DFT results

Q: What does GGA-PBEsol give for a zinc-for-silicon substitution (4-fold site) in Mo2CoNiSi2 (R3m) (1 out of 8)?
A: The substitution energy E_sub is 0.71 eV.

Task: estimate the HSE result for the (001) facet of NbRh (P2/m) (18.0 Å thick film).
Answer: density of states N(E) averaged over approximately E_F ± 0.2 eV 0.748 states/eV per atom

Q: What does TASK give for the (010) facet of Cd2ZnSe3 (Imm2) (18.9 Å thick film)?
A: The calculated min. direct gap is 2.348 eV.
In experiments on bulk Cd2ZnSe3 (alloy, P63mc), the band gap is 1.99 eV (295 K, photoluminescence).

Task: estimate the SOGGA result for a germanium-for-boron substitution (site 2 of 3) in AlB5N6 (C2) (1 out of 20) (remark: doubtful: it includes the strain energy of another functional's geometry).
Answer: substitution energy E_sub 5.44 eV

Task: estimate the SevenNet-0 (machine-learned potential) result for the (11-20) facet of Ni3GeSi (P-6m2) (11.4 Å thick film).
Answer: surface energy γ 1.22 J/m2

Task: estimate the r²SCAN result for Ca2Ru3O10 (C2/m).
Answer: formation enthalpy -1.62 eV per atom

Q: What does r²SCAN give for a palladium-for-nickel substitution in Fe2PtNiN (P4/mmm) (1 out of 6)?
A: The unit-cell edge length a is 3.855 Å, the unit-cell edge length c is 3.848 Å, the average distance from the impurity site to the 2 nearest atoms is 2.064 Å and the relative change in volume per atom is 1.625 %.

Task: estimate the rev-vdW-DF2 result for a tungsten-for-copper substitution in L12 AuCu3 (1 out of 24) (remark: doubtful: it includes the strain energy of another functional's geometry).
Answer: substitution energy E_sub 2.18 eV

Q: What does r2SCAN+rVV10 give for Zn2TeSe (P4mm)?
A: The VRH shear modulus G is 16.68 GPa, the modulus of elasticity (Hill average) is 40.83 GPa, the mixing energy relative to ZnTe and ZnSe in the P4/nmm structure is 12.76 meV atom⁻¹ and the Poisson's ratio ν_H in the Hill approximation is 0.224.

Q: What does HISS give for the (010) facet of In2Al3As5 (Cm) (6.2 Å thick film)?
A: The ionization energy is 5.88 eV.

Task: estimate the r²SCAN result for neutral interstitial xenon in La6P3As2Bi (C2/m) (relative to the pure elements, supercell of 36 atoms).
Answer: ΔE_f 5.64 eV

Task: estimate the GGA-PBEsol result for a gold-for-nickel substitution in CrMn2Ni (Fm-3m) (1 out of 8) (remark: doubtful).
Answer: density of states N(E) averaged over approximately E_F ± 0.4 eV 1.125 states/eV per atom, spin polarisation of the electronic states near the Fermi level -36.08 %, cell spin magnetic moment 32.71 μB and largest on-site spin moment 2.482 μB

Q: What does r2SCAN+D3(BJ) give for Bi4Sb2Se4S2Te3 (P-1)?
A: The calculated energy band gap is 0.92 eV.

Task: estimate the GGA-PBEsol result for a ruthenium-for-cobalt substitution (site 1 of 3) in Co3NiAl3 (R3m) (dopant: Ru, 8.33%).
Answer: density of states N(E) averaged over approximately E_F ± 0.4 eV 1.027 states/eV per atom, spin polarisation of the electronic states near the Fermi level -41.86 % and largest on-site spin moment 1.324 μB

Q: What does rVV10 give for MgYCuP2 (P3m1)?
A: The harmonic average of the effective mass of holes over crystal directions is 0.273 m0.

Task: estimate the r²SCAN result for a cadmium-for-vanadium substitution in MgV2O5 (Cmcm) (dopant: Cd, 25%) (remark: doubtful: the moment doesn't fit the electron count, so bands are partly filled on this k-mesh).
Answer: cell spin magnetic moment 1.147 μB and largest on-site spin moment 0.701 μB

Q: What does BEEF-vdW give for an indium-for-antimony substitution (site 1 of 2) in Y6Bi2Sb3Te (P-1) (1 out of 9)?
A: The density of states N(E) averaged over approximately E_F ± 0.4 eV is 0.258 states/eV per atom.

Q: What does r²SCAN give for Ti2PtSiGe (Pmc21)?
A: The density of states N(E) averaged over approximately E_F ± 0.4 eV is 0.604 states/eV per atom, the VRH shear modulus G is 90.30 GPa, the modulus of elasticity (Hill average) is 230.0 GPa, the mixing energy relative to Ti2PtSi2 and Ti2PtGe2 in the P4/mbm structure is -0.872 meV atom⁻¹, the Poisson's ratio ν_H in the Hill approximation is 0.274 and the polycrystalline longitudinal sound velocity is 5.823 km/s.

Q: What does vdW-DF give for the (010) facet of CuGa2AsSe2 (Cmc21) (6.8 Å thick film)?
A: The electron affinity χ is 4.02 eV.

Q: What does HSE give for the (11-20) facet of LuTlPo2 (R-3m) (13.2 Å thick film) (remark: doubtful: it includes the strain energy of another functional's geometry)?
A: The surface energy γ is 0.39 J/m2.

Q: What does revTPSS give for ullmannite-type IrSbSe?
A: The calculated energy band gap is 1.20 eV.

Task: estimate the HSE result for a neutral Zr vacancy (site 1 of 2) in ScZr4Se8 (R-3m) (26-atom cell).
Answer: density of states N(E) averaged over approximately E_F ± 0.4 eV 0.170 states/eV per atom

Q: What does LDA give for the (100) surface of BaFeCoP2 (I-4m2) (7.4 Å film)?
A: The work function φ is 3.84 eV.

Q: What does vdW-DF-cx give for a neutral copper-on-selenium antisite in MoCu3Se4 (P-43m) (32 atoms per supercell)?
A: The density of states N(E) averaged over approximately E_F ± 0.4 eV is 0.609 states/eV per atom.

Q: What does GGA-PBEsol give for RuIr3 (P63/mmc)?
A: The density of states N(E) averaged over approximately E_F ± 0.2 eV is 1.070 states/eV per atom.

Task: estimate the r²SCAN result for a platinum-for-gold substitution (site 1 of 2) in Ba8RhAu4 (R-3m) (1 out of 8).
Answer: unit-cell edge length a 9.287 Å, unit-cell edge length c 22.39 Å, average distance from the impurity site to the 6 nearest atoms 3.262 Å and relative change in volume per atom -1.892 %

Q: What does TM give for a neutral silver-on-rhodium antisite in Mg4Rh2Ag3 (P-3m1) (relative to the pure elements, supercell of 36 atoms) (remark: doubtful: it includes the strain energy of another functional's geometry)?
A: The ΔE_f is 0.49 eV.

Task: estimate the optB86b-vdW result for a cobalt-for-manganese substitution (next to 4 Mn and 4 Si) in D03 Mn3Si (1 out of 24) (remark: doubtful).
Answer: density of states N(E) averaged over approximately E_F ± 0.4 eV 0.924 states/eV per atom, spin polarisation of the electronic states near the Fermi level 63.74 %, cell spin magnetic moment 10.56 μB and largest on-site spin moment 2.202 μB

Task: estimate the vdW-DF2 result for the (100) surface of La2Rh2Pd (Immm) (6.9 Å film) (remark: doubtful: it includes the strain energy of another functional's geometry).
Answer: surface energy γ 0.89 J/m2

Task: estimate the GGA-PBEsol result for a neutral Al vacancy (site 2 of 3) in Ga2Al3N4P (R3m) (30-atom cell, from the pure elements) (remark: doubtful: it relaxed to a cell whose proportions differ from the given one's by over 8%).
Answer: ΔE_f 0.27 eV

Q: What does r²SCAN give for a selenium-for-sulfur substitution (site 3 of 4) in LiMoS2 (P-1) (1 out of 24)?
A: The unit-cell edge length a is 6.279 Å, the length of lattice vector b is 6.654 Å, the unit-cell edge length c is 6.790 Å, the average distance from the impurity site to the 6 nearest atoms is 2.595 Å and the relative change in volume per atom is 0.668 %.

Q: What does LDA give for neutral interstitial nitrogen in Ba3Ge2Te6 (I4/mmm) (33 atoms per supercell) (remark: doubtful: the average over energy may be far from the value at the Fermi level itself, and can even change the other way)?
A: The density of states N(E) averaged over approximately E_F ± 0.4 eV is 0.327 states/eV per atom.